{"compound": "LaScO3", "space_group": "P-6m2", "method": "GGA-PBE", "θ_D from the mean sound velocity [K]": 354.4}
{"compound": "T2-MgAl2C2", "method": "GGA-PBEsol", "θ_D from the mean sound velocity [K]": 826.1}
{"compound": "AlB2-type MoB2", "method": "r²SCAN", "θ_D from the mean sound velocity [K]": 778.4, "expt.": "MoB2 (phase not stated): Debye temperature = 534 K (calorimetric, low-temperature heat capacity)"}
{"compound": "AuTa", "space_group": "P4/mmm", "method": "GGA-PBEsol", "θ_D from the mean sound velocity [K]": 273.9}
{"compound": "Zr", "space_group": "Fm-3m", "method": "optB88-vdW", "θ_D from the mean sound velocity [K]": 257.6, "expt.": "Zr (hexagonal): Debye temperature = 290 K (approximate)"}
{"compound": "NiAs-type NiBi", "space_group": "P63/mmc", "method": "GGA-PBEsol", "θ_D from the mean sound velocity [K]": 242.4}
{"compound": "ordered Mg0.5Zn0.5Se", "space_group": "P3m1", "method": "GGA-PBEsol", "θ_D from the mean sound velocity [K]": 246.0}
{"compound": "α-BeO", "system": "at 12 GPa", "method": "GGA-PBEsol", "θ_D from the mean sound velocity [K]": 1265, "expt.": "BeO (hexagonal, P63mc) at ambient pressure: Debye temperature = 1260 K"}
{"compound": "BeHgS2", "space_group": "P-4m2", "method": "PET-OMAD-S (machine-learned potential)", "θ_D from the mean sound velocity [K]": 286.6}
{"compound": "rock-salt SnSb", "space_group": "Fm-3m", "method": "GGA-PBEsol", "θ_D from the mean sound velocity [K]": 219.4, "expt.": "SnSb (rhombohedral, incommensurately modulated superlattice, R-3m): Debye temperature = 208 K (calorimetric, specific heat)"}
{"compound": "TaCo2Al", "space_group": "P4/mmm", "method": "r²SCAN", "θ_D from the mean sound velocity [K]": 447.2}
{"compound": "fcc Ca", "space_group": "Fm-3m", "method": "r²SCAN", "θ_D from the mean sound velocity [K]": 228.1, "expt.": "Debye temperature = 226 K (calorimetric, heat capacity Debye fit)"}
{"compound": "BeZnS2", "space_group": "P3m1", "method": "GGA-PBEsol", "θ_D from the mean sound velocity [K]": 465.8}